First-principles data

r²SCAN run on Sr₂NH (No. 166) finished: cell volume per atom = 19.8 Å³/atom
PBEsol run on YRh2Zn3 (Pma2) finished: cell volume per atom = 16.3 Å³/atom
r²SCAN+rVV10 run on Mo₄O₁₁Br₂ (No. 5) finished: cell volume per atom = 16.6 Å³/atom
r²SCAN run on ZrSb (No. 63) finished: cell volume per atom = 23.8 Å³/atom
r²SCAN+rVV10 run on Ti₂InB₂ (No. 194) finished: cell volume per atom = 12.8 Å³/atom
r²SCAN run on AcS₃ (No. 176) finished: cell volume per atom = 33.9 Å³/atom
r²SCAN run on SrCuScS3 (Cmcm) finished: cell volume per atom = 20.1 Å³/atom
r²SCAN+rVV10 run on NiP8 (C2/m) finished: cell volume per atom = 17.6 Å³/atom
r²SCAN+rVV10 run on RuCd2H6 (R-3) finished: cell volume per atom = 9.1 Å³/atom
r²SCAN run on Re₂BeB (No. 156) finished: cell volume per atom = 11.1 Å³/atom
r²SCAN run on tuite (Ca₃(PO₄)₂) finished: cell volume per atom = 11.4 Å³/atom [observed: volume 11.42 Å³/atom (diffraction)]
r²SCAN+rVV10 run on MgZr2CF4 (R-3m) finished: cell volume per atom = 12.1 Å³/atom
vdW-DF3-opt2 run on alpha-ZrI2 (P21/m) finished: cell volume per atom = 31.5 Å³/atom [observed: volume 31.61 Å³/atom (diffraction)]
r²SCAN+D4 run on YSbTe₂ (No. 123) finished: cell volume per atom = 30.8 Å³/atom
r²SCAN run on YZrTaO₆ (No. 9) finished: cell volume per atom = 12.0 Å³/atom
r²SCAN run on CsRh₂PbBi (No. 107) finished: cell volume per atom = 29.8 Å³/atom
r²SCAN run on Ca₃CTe (No. 221) finished: cell volume per atom = 25.2 Å³/atom
r²SCAN+rVV10 run on K₃In₅Se₈ (No. 89) finished: cell volume per atom = 27.7 Å³/atom
r²SCAN+rVV10 run on Tl₃HgBr₅ (No. 140) finished: cell volume per atom = 31.6 Å³/atom
HSE06 run on Ba₂AlSbO₆ (No. 225) finished: cell volume per atom = 12.6 Å³/atom
r²SCAN run on Ca2InGe2 (P4/mbm) finished: cell volume per atom = 24.0 Å³/atom
r²SCAN+rVV10 run on KBi (No. 63) finished: cell volume per atom = 40.6 Å³/atom
r²SCAN run on KICl2 (P63/mmc) finished: cell volume per atom = 40.6 Å³/atom [observed: KICl2 (P21/c): volume 33.47 Å³/atom (diffraction)]
r²SCAN+rVV10 run on RbBr₂ (No. 12) finished: cell volume per atom = 34.4 Å³/atom
r²SCAN run on RbAlO₂ (No. 227) finished: cell volume per atom = 16.1 Å³/atom [observed: volume 15.47 Å³/atom (diffraction)]
r²SCAN run on SrGaGe (No. 187) finished: cell volume per atom = 24.9 Å³/atom
r²SCAN+rVV10 run on Ba₂TiWS₆ (No. 164) finished: cell volume per atom = 22.5 Å³/atom
r²SCAN run on Ir₃Si (No. 140) finished: cell volume per atom = 13.7 Å³/atom
r²SCAN run on Rb3AuHfF6 (P4/mbm) finished: cell volume per atom = 22.2 Å³/atom
r²SCAN run on MgPd₆GaB (No. 216) finished: cell volume per atom = 14.3 Å³/atom
r²SCAN run on LaSnH (No. 63) finished: cell volume per atom = 21.3 Å³/atom
r²SCAN+rVV10 run on LiSr₂MnH₆ (No. 166) finished: cell volume per atom = 10.4 Å³/atom